DFT results

Formula & Space group & Theory & Remark & Volume [A^3/atom] & experiment \\
\hline
orthorhombic Ag8Se6Sn & - & PBE0 & it relaxed far from the starting structure & 23.6 & volume = 22.80 Å³/atom (diffraction) \\
MnP-type AsCr & - & r2SCAN & - & 16.7 & volume = 15.57 Å³/atom (diffraction) \\
tetragonal Mo5Si3 & - & vdW-DF3-opt2 & - & 14.3 & volume = 14.17 Å³/atom (diffraction) \\
S3SnZr & Pnma, #62 & rVV10 & - & 24.5 & volume = 23.63 Å³/atom (295 K, diffraction) \\
IrSe2 & Pnma, #62 & optB88-vdW & - & 20.4 & volume = 19.35 Å³/atom (diffraction) \\
EuGeKS4 & P21, #4 & vdW-DF-cx & - & 25.2 & volume = 25.33 Å³/atom (167 K, diffraction) \\
cristobalite-type BPO4 & I-4 & r2SCAN & - & 10.5 & volume = 10.38 Å³/atom (diffraction) \\
CdSe4SnTl2 & I-42m, #121 & revPBE+D3 & - & 27.1 & - \\
B2 IrLu & - & PBE0 & - & 18.7 & volume = 18.46 Å³/atom (diffraction) \\
Cs3Bi2Br9 & P-3m1 & r2SCAN & - & 39.8 & volume = 38.79 Å³/atom (diffraction) \\
full-Heusler GeRu2V & - & r2SCANh & - & 13.3 & - \\
orthorhombic LaScO3 & Pnma & r2SCAN+rVV10 & - & 13.2 & volume = 13.31 Å³/atom (diffraction) \\
W & Im-3m & B3LYP & - & 16.3 & volume = 15.85 Å³/atom (diffraction) \\
WCl6 & R-3 & PBE & - & 35.5 & volume = 25.50 Å³/atom (diffraction) \\
trigonal Ge2Sr & - & MS2 & - & 25.1 & volume = 25.11 Å³/atom (diffraction) \\
B4U & P4/mbm, #127 & r2SCAN+D4 & - & 10.0 & volume = 9.96 Å³/atom (diffraction) \\
KO3V & Pbcm, #57 & r2SCAN+D3 & - & 15.3 & volume = 15.87 Å³/atom (diffraction) \\
DyAs & Fm-3m & r2SCANh & - & 24.4 & volume = 24.14 Å³/atom (diffraction) \\
B2 AgLa & - & r2SCANh & - & 28.0 & volume = 26.58 Å³/atom (diffraction) \\
MnB4 & P21/c & r2SCAN+D4 & - & 7.1 & MnB4 (C2/m): volume = 7.33 Å³/atom (diffraction) \\
cubic Mg2Sn & - & LDA & - & 24.6 & volume = 25.80 Å³/atom (diffraction) \\
1T-S2Zr & P-3m1, #164 & vdW-DF-cx & - & 22.1 & - \\
tetragonal ClLaO & P4/nmm, #129 & MS2 & - & 19.3 & volume = 19.47 Å³/atom (293 K, diffraction) \\
B4C & Cm, #8 & B3LYP & - & 7.2 & - \\